Ba3Tm4O9 (R3): calculated and measured properties

Volume. Calculations give 16.24 Å³/atom with HSE06 hybrid DFT, 16.28 Å³/atom with r2SCAN meta-GGA and 15.98 Å³/atom with DFT (PBEsol). Measurements give 16.51 Å³/atom (diffraction).